Calculated properties

formula & symmetry & case & method & remark & result & experiment \\
\hline
ScGe$_2$SbSe$_5$ & P3m1 & ultrathin sheet, number of layers: 1 & r²SCAN & doubtful: it includes the strain energy of another functional's geometry & E$_f$ -0.65 eV per atom & - \\
Ru$_2$Ir & P$\bar{3}$m1 & (0001) face, film thickness 13.2 Å & PET-OMat-S (machine-learned potential) & - & surface energy per unit area 2.75 J m⁻² & - \\
InGaN$_2$ & P3m1 & Ge replacing Ga (GeGa) (site 2 of 3), 1 of 9 replaced & PBE & - & unit-cell edge length a 3.398 Å; length of lattice vector c 16.76 Å; mean dopant–neighbour distance over the 4 closest atoms 1.953 Å; volume change per atom 0.455 % & - \\
Ca2Ag7 & Cmcm & (001) surface, 7.1 Å film & PBE & - & average nearest-neighbor distance 2.938 Å; separation of the film's two opposite outermost atomic planes 4.917 Å; shortest nearest-neighbor distance 2.766 Å & - \\
BAlAsSb & R3m & (11$\bar{2}$0) face, film thickness 7.8 Å & PBEsol & - & ionization energy 5.02 eV & - \\
hexagonal tungstia & P6/mmm & (11$\bar{2}$0) face, film thickness 8.7 Å & PBE & - & electron affinity 6.15 eV & WO3 (P21/c): electron affinity = 6.4 eV \\
rock salt sodium bromide & Fm$\bar{3}$m & (1 1 0) face, film thickness 4.3 Å & SCAN & - & electron affinity 1.92 eV & NaBr (Fm-3m): electron affinity = 0.4 eV (experimental parameter quoted from the review by Poole et al.) \\
SiO2 & P6322 & - & PBE0@PBE & - & calculated width of the largest electronic gap close to E$_F$ 8.055 eV; calculated gap between the highest occupied and lowest unoccupied levels 8.055 eV & SiO2 (phase not stated): band gap = 9.0 eV (300 K) \\
alpha-cobalt metal & - & - & PBEsol & - & net magnetization 1.65 μB per atom & saturation moment per atom = 1.7 μB (bulk) \\
GaNbC$_2$ & P6$_3$mc & (10$\bar{1}$0) face, film thickness 5.9 Å & PET-OMat-S+D3(BJ) (machine-learned potential) & - & surface energy per unit area 1.74 J m⁻² & - \\
orthorhombic PtSi & Pnma & (001) surface, 8.9 Å film & PBEsol & - & work function 4.85 eV & PtSi (Pnma): work function = 5.4 eV (300 K) \\
β-disilver telluride & P2$_1$/c & (0 1 0) face, film thickness 6.8 Å & PBE & - & electron affinity 4.03 eV & - \\
ZnHgS$_2$ & P$\bar{4}$m2 & - & PBE+D3 & - & mixing energy relative to HgS and ZnS in the F$\bar{4}$3m structure 17.53 meV/atom & - \\
TiNbRu2 & P4/mmm & (110) surface, 6.5 Å film & AM05 & doubtful & DOS within ~0.2 eV of E$_F$ 0.765 states/eV per atom & - \\
disilver carbonate & P2$_1$/m & (0 0 1) face, film thickness 10.0 Å & RPBE & - & calculated E$_{gap}$ 1.18 eV & bulk Ag2CO3 (monoclinic, P21/m): band gap = 2.5 eV \\
WTi7N8 & P-3m1 & neutral O interstitial, 32-atom cell & RPBE & - & DOS within ~0.4 eV of E$_F$ 0.451 states/eV per atom & - \\